Simulation summary

hexagonal Sc$_2$GaAlO$_6$ (space group P$\bar{6}$m2) (-1.5% (10$\bar{1}$0) biaxial strain) was studied in PBEsol, where its theoretical direct band gap equals 3.510 eV.
Within r²SCAN, orthorhombic Sr$_3$ZrTi$_2$O$_9$ (space group Cmmm) (-2.25% (001) biaxial strain) is found to have a theoretical direct band gap of 2.901 eV.
orthorhombic Al$_3$P$_2$As (space group Imm2) (ε_[001] = -1.5%, uniaxial) was studied in revPBE, where its theoretical direct band gap equals 1.615 eV.
rhombohedral NaLiNb$_2$O$_6$ (space group R3) (+2.4% (0001) biaxial strain) was studied in PBEsol, where its theoretical direct band gap equals 3.046 eV.
Within PBEsol, tetragonal Cu$_2$ZnHfS$_4$ (space group I$\bar{4}$) (uniaxial [110] strain of +2%, laterally clamped) is found to have a theoretical direct band gap of 1.566 eV.
monoclinic MgZnSi$_2$O$_6$ (space group C2/c) (+1.5% shear deformation between [100] and [010]) was studied in PBE (remark: doubtful: the cell may not be fully relaxed), where its theoretical direct band gap equals 4.501 eV.
GeSi3 (space group P2/m) (-2.4% biaxial strain in the (100) plane) was studied in mBJ, where its theoretical direct band gap equals 0.945 eV.
Experiment gives PbSe (Fm-3m) a smallest direct gap of 0.29 eV (rocksalt, 300 K). Within GW (G0W0 from PBE), rocksalt lead(II) selenide is found to have a theoretical direct band gap of 0.444 eV.
Within PBE, tetragonal Ba$_2$TiSnO$_6$ (space group P4/mmm) (+4.5% (001) biaxial strain) is found to have a theoretical direct band gap of 1.486 eV.
rhombohedral In$_3$GaO$_6$ (space group R3) was studied in PBE, where its theoretical direct band gap equals 1.291 eV.
Within LDA, rhombohedral AlSc$_4$N$_5$ (space group R$\bar{3}$m) (-1% (0001) biaxial strain) (remark: doubtful: the gap is so narrow that the bands may be crossed or inverted) is found to have a theoretical direct band gap of 1.111 eV.
In experiments on NaBiS2 (alloy, Fm-3m), the band gap is 1.4 eV (nanostructure, optical absorption). Within HSE06@PBE, tetragonal sodium bismuth sulfide (NaBiS$_2$) (space group I4$_1$/amd) is found to have a theoretical direct band gap of 1.301 eV.